{"compound": "tantalum titanium tungsten carbide (Ta3TiW2C3)", "space_group": "P3m1", "method": "PBEsol", "atomic volume [A^3/atom]": 13.0}
{"compound": "LaPd2Ga intermetallic", "space_group": "R-3m", "method": "optB88-vdW", "remark": "without LO-TO splitting", "highest-frequency Γ mode without LO–TO splitting [cm-1]": 195}
{"compound": "CsCl-type FeCo", "system": "+2.4% (110) biaxial strain, out-of-plane dimension fixed", "method": "r2SCAN+rVV10", "electronic density of states near the Fermi level (within about 0.2 eV) [states/eV per atom]": 0.302, "⟨v_F⟩ [10⁵ m/s]": 7.162, "spin polarisation of the electronic states near the Fermi level [%]": -13.01, "highest spin moment of any atom [Bohr magnetons]": 3.140, "strain energy [meV/atom]": 18.66, "average in-plane stress (σ_xx + σ_yy)/2 (tensile > 0) [GPa]": 10.57, "expt.": "unstrained Fe0.5Co0.5 (B2, Pm-3m): ordered moment = 3 μB (for Fe, ordered alloy, approximate value, polarised neutron diffraction)"}
{"compound": "thallium strontium lead bromide (Tl2SrPbBr6)", "space_group": "R3", "method": "r2SCAN", "atomic volume [A^3/atom]": 39.0}
{"compound": "strontium vanadium nickel arsenide (SrVNiAs2)", "space_group": "I-4m2", "method": "PBEsol+SOC", "theoretical band gap E_g [eV]": 0.00}
{"compound": "hexagonal cadmium selenide", "method": "PBEsol", "κ_l,avg (300 K) [W/(m K)]": 7.949, "phonon thermal conductivity perpendicular to the c-axis at 300 K [W/(m K)]": 7.806, "κ_L along the c axis at 300 K [W/(m K)]": 8.233, "direction-averaged lattice contribution to the thermal conductivity at 300 K with every element isotopically pure [W/(m K)]": 8.165, "expt.": "thermal conductivity = 9 W/(m K) (295 K), thermal conductivity = 6.2 W/(m K) (hexagonal, point group 6mm, single crystal, in the basal plane, 293 K), thermal conductivity = 6.9 W/(m K) (hexagonal, point group 6mm, single crystal, along c, 293 K)"}
{"compound": "MgCdZnO3", "space_group": "P3m1", "system": "-1.5% biaxial strain in the (0001) plane", "method": "B1WC", "theoretical band gap E_g [eV]": 1.80}
{"compound": "MgBe3SeTe3", "space_group": "R3m", "system": "uniaxially strained by -1.6% along [0001]", "method": "HSE06", "average lateral strain [%]": 0.361}
{"compound": "TiAu4 intermetallic", "space_group": "I4/m", "method": "HSE06", "atomic volume [A^3/atom]": 16.9}
{"compound": "Nb3Ag2 intermetallic", "space_group": "Fmmm", "method": "HISS", "atomic volume [A^3/atom]": 17.6}
{"compound": "Sc6Pd3Li2Ag intermetallic", "space_group": "Immm", "method": "r2SCAN+D3(BJ)-ATM", "electronic density of states near the Fermi level (within about 0.4 eV) [states/eV per atom]": 0.716, "mixing energy relative to Sc2PdAg and Sc2PdLi in the Fm-3m structure [meV/atom]": -2.820}
{"compound": "magnesium tantalum nitride (Mg3TaN3)", "space_group": "Cmcm", "system": "+2% (100) biaxial strain, out-of-plane dimension fixed", "method": "PBEsol", "remark": "without LO-TO splitting", "highest-frequency Γ mode without LO–TO splitting [cm-1]": 833}